Computed values

rock-salt RbH (#225), -3% (001) biaxial strain, out-of-plane dimension fixed
functional: HSE06
computed bandgap: 3.88 eV
observed: unstrained RbH (Fm-3m): band gap = 4.91 eV (powder, optical transmission)

Ti₂CO₂ (#119), +2.4% (110) biaxial strain, out-of-plane dimension fixed
functional: PBE+D3(BJ)
average nearest-neighbor distance: 1.889 Å
shortest bond length from Ti to its first coordination sphere: 1.849 Å
longest Ti–neighbour distance in the first coordination sphere: 2.051 Å

wurtzite CdSe
functional: PET-OMAD-S (machine-learned potential)
volume per atom: 28.2 Å^3/atom
observed: volume = 28.05 Å³/atom (diffraction)

ordered In₀.₅Al₀.₅Sb (#115), pressurized to 2 GPa
functional: GW (G0W0@LDA)
computed bandgap: 1.13 eV

ordered Ta₀.₅Nb₀.₅P (#5)
functional: LDA
remark: doubtful: it includes the strain energy of another functional's geometry
enthalpy of formation: -1.07 eV/atom

Al₂LuYO₆ (#146)
functional: SCAN
m_e*: 0.50 m₀

MoSTe (#160), biaxial ε_∥ = +2.4%, (0001) plane
functional: PBE+D3(BJ)
lowest ω_opt(Γ) (< 0 if imaginary): 160.4 cm⁻¹

CoMnNb₂Sb₂ (#160)
functional: PBE
enthalpy of formation: -0.32 eV/atom

B2 AlCo (#221), pressurized to 6 GPa
functional: LDA
density of states within about 0.2 eV of the Fermi energy: 0.361 states/eV per atom
average v_F: 3.171 10⁵ m/s
orientationally averaged unscreened plasma frequency: 4.229 eV
direction-averaged ρλ: 16.27 10⁻¹⁶ Ω m²

Al₂PbTe₄ (#97)
functional: revPBE
lowest ω_opt(Γ) (< 0 if imaginary): -40.49 cm⁻¹

pyrite-type IrTe₂
functional: PBEsol
density of states within about 0.4 eV of the Fermi energy: 0.669 states/eV per atom

ordered SnS₀.₅Te₀.₅, two-dimensional crystal, biaxial in-plane strain ε = +1%
functional: PBEsol
electron affinity: 3.62 eV

Ge₂Bi₂Te₅ (#8), biaxial ε_∥ = +1.6%, (001) plane
functional: GLLB-SC
computed minimum direct energy gap: 0.733 eV

Zr₂NdNaO₆ (#225)
functional: PET-OMat-S (machine-learned potential)
volume per atom: 14.1 Å^3/atom

double perovskite NbScBa₂O₆ (#225), biaxial ε_∥ = -0.8%, (001) plane
functional: PBEsol
E(ε) − E(0): 2.113 meV atom⁻¹
direction-averaged in-plane stress σ_ip (positive for tension): -2.834 GPa

BiPd (Cmc21), +1% biaxial strain in the (001) plane, other dimensions held
functional: PBE
remark: doubtful
E(ε) − E(0): 2.463 meV atom⁻¹